| compound | symmetry | case | experiment | method | remark | result |
|---|---|---|---|---|---|---|
| cubic perovskite BaZrO3 | - | - | smallest direct gap = 4.89 eV (cubic perovskite, UV-visible transmittance) | LAK | - | computed direct band gap 4.144 eV |
| rock-salt InAs | - | - | InAs (F-43m): volume = 27.79 Å³/atom (diffraction) | SevenNet-l3i5 (machine-learned potential) | - | cell volume per atom 23.9 Å³ per atom |
| NbMoSe4 | P-6m2, #187 | +1.5% biaxial strain in the (0001) plane | - | rev-vdW-DF2 | - | cell length a 3.427 Å; c 12.84 Å; volumetric mass density 6.415 g cm⁻³; average distance from each atom to its closest neighbor 2.583 Å; minimum first-shell distance around Nb 2.602 Å; distance from niobium to the furthest atom in its first coordination sphere 2.602 Å |
| ordered Zr0.5Ti0.5O2 | P-4m2, #115 | at 2 GPa | Zr0.5Ti0.5O2 (orthorhombic, Pbcn) at ambient pressure: density = 5.15 g/cm³ (theoretical density from unit cell) | PBE | - | cell length a 3.507 Å; c 5.231 Å; volumetric mass density 5.243 g cm⁻³; average distance from each atom to its closest neighbor 1.991 Å; minimum first-shell distance around O 1.962 Å; distance from oxygen to the furthest atom in its first coordination sphere 2.020 Å |
| RuCo3Ge2Si2 | Cm, #8 | - | - | PBEsol | - | electronic density of states near the Fermi level (within about 0.2 eV) 0.583 states/eV per atom |
| TaSiC2 | P6_3mc, #186 | P3m1 order with 50% unlike pairs | - | PET-OMat-S (machine-learned potential) | - | cell volume per atom 12.4 Å³ per atom |
| Ba2PbTiO6 | Fm-3m | - | - | r2SCAN | - | mh* (harmonic average over directions) 1.175 mₑ |
| rutile GeO2 | P4_2/mnm, #136 | +2.25% biaxial strain in the (001) plane | unstrained GeO2 (rutile, P42/mnm): band gap = 4.68 eV | HSE06 | - | computed direct band gap 2.569 eV |
| SrCuMnAs2 | I-4m2 | - | - | SevenNet-0 (machine-learned potential) | - | cell volume per atom 20.8 Å³ per atom |
| Mn5Co3 | Im-3m, #229 | - | - | WC | doubtful | magnetization M 1.67 Bohr magnetons per atom |
| K2NiZrO4 | F-43m, #216 | - | - | PBE | - | formation energy from the elements -1.71 eV/atom |
| LiCuS | F-43m, #216 | at 8 GPa | - | r2SCAN+D3(BJ) | without LO-TO splitting | highest Γ-point phonon frequency 453 cm-1 |
| InGaPSb | P222_1, #17 | on the lattice of InGaAsSb | - | PW91 | - | computed electronic band gap 0.00 eV |
| Ba2CaTi3O9 | Cmmm | - | - | PBEsol | - | cell length a 5.566 Å; lattice constant b 16.63 Å; c 3.927 Å; volumetric mass density 5.502 g cm⁻³; average distance from each atom to its closest neighbor 2.114 Å; minimum first-shell distance around Ti 1.941 Å |
| Sn2CSi5 | Cmm2 | at 2 GPa | - | PBE0 | doubtful: the k-points may have missed a band edge, or a crossing of bands | computed direct band gap 0.423 eV |
| CuAu-ordered In0.5Ga0.5Sb | - | - | - | PBE | - | cell volume per atom 33.2 Å³ per atom |